DFT results

optB86b-vdW predicts that C<sub>17</sub>H<sub>10</sub>N<sub>5</sub>O<sub>8</sub>Te<sub>4</sub> (P-1, no. 2) (remark: doubtful) has an average electron effective mass of 2.60 m_0.
vdW-DF2 gives titanium disulphide (P6<sub>3</sub>/mmc, no. 194) an atomic volume of 21 Å³ per atom. When TiS2 (C2/m) is measured, the volume is 39.12 Å³/atom (diffraction).
r2SCAN+D3(BJ) predicts that Hg<sub>2</sub>Zn<sub>3</sub>SSe<sub>4</sub> (R3m, no. 160) (at the lattice parameters of Cd<sub>2</sub>Zn<sub>3</sub>SSe<sub>4</sub>) has a computed lowest direct bandgap of 0.412 eV.
SevenNet-l3i5 (machine-learned potential) predicts that Zr<sub>2</sub>V<sub>2</sub>C<sub>3</sub>N (R-3m, no. 166) has a B<sub>0</sub> of 249 GPa.
hybrid DFT (HSE06) gives Mn<sub>5</sub>Pt<sub>4</sub>Au (P4/mmm, no. 123) (non-spin-polarized) (remark: doubtful: it includes the strain energy of another functional's geometry) a ΔE vs. FM start of 3614 meV per Mn atom.
rev-vdW-DF2 gives AgSbO<sub>2</sub> (Pma2, no. 28) a photon energy at which the absorption coefficient reaches 10 μm⁻¹ of 2.278 eV, an optical reflectance for 589 nm light of 27.43 %, a n at 589 nm of 3.169, a n at 193 nm of 1.871 and an absorption index k at 193 nm of 1.296.
hybrid DFT (HSE06) predicts that MnNiS<sub>2</sub>O<sub>8</sub> (P-3m1, no. 164) has a computed E<sub>g</sub> of 5.0 eV.
TASK gives Lu<sub>3</sub>FeO<sub>6</sub> (Cmc2<sub>1</sub>, no. 36) (remark: doubtful) a harmonic average of the effective mass of holes over crystal directions of 1.675 m_0.
LAK gives Mg<sub>2</sub>La<sub>3</sub>AlO<sub>8</sub> (Amm2, no. 38) a computed E<sub>g</sub> of 2.9 eV.
DFT-PBEsol predicts that LiVTe<sub>2</sub> (P6<sub>3</sub>/mmc, no. 194) (remark: without LO-TO splitting) has a highest optical phonon frequency at Γ of 347 cm⁻¹.
DFT (LDA) predicts that Ti<sub>2</sub>VSSe<sub>5</sub> (P3m1, no. 156) (applied [11-20]–[1-100] shear of +4.5%) has an average DOS within approximately ±0.2 eV of the Fermi level of 0.411 states/eV per atom, a spin polarization around the Fermi energy of 26.74 % and a maximum local spin moment of 1.056 Bohr magnetons.
DFT-PBEsol gives Mg<sub>3</sub>Zn<sub>4</sub>Si<sub>2</sub> (P-62m, no. 189) a heat of formation of -0.1 eV per atom.
MACE-MPA-0 (machine-learned potential) predicts that SrRh<sub>4</sub>P<sub>3</sub> (P4/mmm, no. 123) has a softest optical mode frequency at q = 0 (negative if unstable) of 58.23 cm⁻¹.
GLLB-SC predicts that Zn4S2SeTe (P3m1) (+1% uniaxial strain along [0001]) has a harmonic average of the effective mass of holes over crystal directions of 0.312 m_0.
rVV10 gives TaTi<sub>2</sub>S<sub>2</sub>Se<sub>4</sub> (Cm, no. 8) (biaxially strained by -1.5% in the (001) plane) an average DOS within approximately ±0.2 eV of the Fermi level of 0.455 states/eV per atom, a ΔE vs. the undeformed cell of 4.106 meV atom⁻¹ and a mean in-plane stress σ<sub>∥</sub> (positive = tensile) of -2.114 GPa.
GLLB-SC predicts that CsO2Cl (Cmcm) (-1.5% biaxial strain in the (100) plane) (remark: doubtful: the differences between the cells may be largely numerical noise or rounding) has a harmonic average of the effective mass of holes over crystal directions of 3.051 m_0.
MN15-L predicts that Li4CdN2 (C2/m) (-2.4% biaxial strain in the (0001) plane) has a photon energy at which the absorption coefficient reaches 10 μm⁻¹ of 2.148 eV, an optical reflectance for 589 nm light of 29.74 %, a n at 589 nm of 3.339, a n at 193 nm of 1.314 and an absorption index k at 193 nm of 1.154.
optB86b-vdW predicts that IrFeZn<sub>6</sub> (Pmm2, no. 25) (remark: not the ground state) has a net magnetic moment μ of 0.2 μ_B/atom.
WC gives VAg<sub>2</sub> (Immm, no. 71) (remark: not the ground state; doubtful) an average DOS within approximately ±0.2 eV of the Fermi level of 1.139 states/eV per atom and a mean magnitude of the group velocity on the Fermi surface of 1.991 10⁵ m/s.
DFT (r2SCAN) predicts that Ba<sub>2</sub>In<sub>7</sub>Sn (P-4m2, no. 115) (at a pressure of 1 GPa) (remark: doubtful) has an average DOS within approximately ±0.2 eV of the Fermi level of 0.253 states/eV per atom.
hybrid DFT (HSE06) predicts that Na<sub>2</sub>BrI (Imma, no. 74) has a heat of formation of -1.6 eV per atom.
PET-OMat-S (machine-learned potential) predicts that Sr<sub>2</sub>Ni<sub>3</sub>ZnGa<sub>4</sub> (P-4m2, no. 115) has a modulus of rigidity (Hill average) of 19.77 GPa, a Hill Young's modulus E<sub>H</sub> of 54.21 GPa, an elastic stiffness constant C<sub>11</sub> of 116.0 GPa, an elastic stiffness constant C<sub>12</sub> of 29.32 GPa, an elastic stiffness constant C<sub>13</sub> of 63.96 GPa and an elastic stiffness constant C<sub>33</sub> of 84.91 GPa.
hybrid DFT (HSE06) gives Pb<sub>2</sub>Zn<sub>4</sub>SSe<sub>5</sub> (Cm, no. 8) (at the lattice parameters of Cd<sub>2</sub>Zn<sub>4</sub>SSe<sub>5</sub>) an average nearest-neighbour interatomic distance of 2.451 angstrom and a ⟨d⟩ from the Pb site to its 4 NNs of 2.837 angstrom.
DFT-PBEsol gives UNiSb (P6<sub>3</sub>/mmc, no. 194) a B<sub>0</sub> of 126 GPa.
SevenNet-l3i5 (machine-learned potential) gives BaNbAs<sub>2</sub> (P6<sub>3</sub>/mmc, no. 194) an atomic volume of 26 Å³ per atom.
PBEsol+D3 predicts that In<sub>5</sub>P<sub>2</sub>AsSb<sub>2</sub> (I-4m2, no. 119) has a heat of formation of -0.1 eV per atom.
MACE-MPA-0 (machine-learned potential) gives WOs<sub>2</sub>Ni (P4/mmm, no. 123) a heat of formation of 0.0 eV per atom.
DFT-PBEsol predicts that HfSnSi<sub>2</sub>O<sub>8</sub> (I-4m2, no. 119) (remark: without LO-TO splitting) has a highest optical phonon frequency at Γ of 999 cm⁻¹.
DD-RSH-CAM predicts that wolframite-type GaTaO4 (P2/c) (+1% biaxial strain in the (010) plane) has a computed E<sub>g</sub> of 6.4 eV. Measurements on unstrained GaTaO4 (P2/c) find a band gap of 4.61 eV (powder, diffuse reflectance).
DFT (r2SCAN) predicts that dibismuth tritelluride (P2<sub>1</sub>/m, no. 11) has a mean first-shell distance at the Te site of 3.173 angstrom.
r2SCAN+rVV10 predicts that CSe2 (P42/mnm) (at 2 GPa, started as P42/mnm) has a computed E<sub>g</sub> of 1.9 eV.
WC gives Ca2LiGa3Al4 (P-4m2) (on the lattice of Ca2CuGa3Al4) an average DOS within approximately ±0.2 eV of the Fermi level of 0.235 states/eV per atom.